Computed values

compound & space group & system & measured & functional & remark & result \\
\hline
defect chalcopyrite zinc aluminum telluride & - & - & - & HSE06 & - & net spin moment 0.00 μB per atom \\
Aurivillius-phase SrBi2Ta2O9 & Cmc21 & - & - & r²SCAN & - & shear modulus 69 GPa; tensile modulus 163 GPa \\
Pt2Si (diplatinum silicide) & I4/mmm & - & - & PBEsol & - & bulk modulus K 231 GPa \\
Ga8BiAs7 & F-43m & - & - & r2SCAN+rVV10 & - & average volume per atom 23.5 Å³/atom \\
Ba2InSbO6 & Fm-3m & - & - & r²SCAN & - & shear modulus 90 GPa; tensile modulus 225 GPa \\
Pr2InTe & R-3m & neutral In vacancy (V_In), In-rich & - & r2SCAN+rVV10 & - & defect formation enthalpy ΔHf 1.91 eV \\
Nb5Pd2 & Fmmm & - & - & r2SCAN+rVV10 & - & average volume per atom 16.8 Å³/atom \\
HgIn2S4 & Fd-3m & - & volume 22.57 Å³/atom (diffraction) & r2SCAN+rVV10 & - & average volume per atom 23.1 Å³/atom \\
CdI2-type zirconium(IV) telluride & - & - & - & r²SCAN & - & shear modulus 15 GPa; tensile modulus 36 GPa \\
Ca6Ag16N & Im-3m & neutral N vacancy (V_N), N-rich & - & r²SCAN & - & defect formation enthalpy ΔHf 2.53 eV \\
Ni4GaGe & Cmcm & - & - & r²SCAN & - & shear modulus 60 GPa; tensile modulus 163 GPa \\
Ag2CuPS4(120) surface & Pmn2_1 & - & - & r²SCAN & - & surface energy 0.22 J/m2 \\
NiPt3 & R-3m & - & - & r²SCAN & - & calculated energy gap 0.00 eV \\
Hf5ZrN6 & C2/m & - & - & r²SCAN & - & average volume per atom 11.7 Å³/atom \\
CuGeAsS(100) surface & Pmn2_1 & - & - & r²SCAN & on (100), nearest to As and Ge & energy barrier for dissociating gaseous H2 on the surface (r²SCAN) 0.394 eV; r²SCAN transition state energy for dissociative chemisorption of H2 0.39 eV \\
HfNbO4 & I41md & - & - & HSE06 & - & calculated minimum direct energy gap 1.53 eV \\
UN (uranium(III) nitride) & R-3m & neutral N vacancy (V_N) & - & r²SCAN & - & change in net magnetic moment per vacancy 0.00 Bohr magnetons \\
CrVW2O8 & Cmmm & - & - & r2SCAN+U & - & formation energy per atom -2.30 eV per atom \\
Zr2InC MAX phase & P63/mmc & - & - & r²SCAN & - & ρ × λ 21.7 10⁻¹⁶ Ω m²; ρ × λ (best axis) 16.0 10⁻¹⁶ Ω m²; ρλ figure of merit along the least favorable axis 76.1 10⁻¹⁶ Ω m²; spin polarization of the current (negative for minority spin) 0.00 % \\
KGe3As3 & Pnma & - & - & the study of doping limits (r2SCAN+rVV10, against HSE06's band edges) & - & n-type doping limit below the CBM 0.30 eV; p-type dopability limit above the valence band edge 0.22 eV \\
Pt5In & Cmmm & interstitial O & - & BEEF-vdW & - & binding energy of an extra oxygen atom to the host lattice -1.12 eV; ΔV on adding one O atom 13.6 Å3; change in total magnetic moment of the cell on adding one O atom 0.00 Bohr magnetons \\
Co2CuGe2(013) surface & Pmma & - & - & r²SCAN & - & surface energy 1.54 J/m2 \\
Li2GeS3 (lithium metathiogermanate) & P6_1 & - & - & r²SCAN & - & crystallographic density Dx 2.49 g cm⁻³; formation energy ΔEcp relative to the most competing phases -20 meV/atom; cohesive energy of the solid 3.68 eV per atom \\
Ti2NbMo2(01-18) surface & R-3m & - & - & r²SCAN & - & work function Φ 4.15 eV \\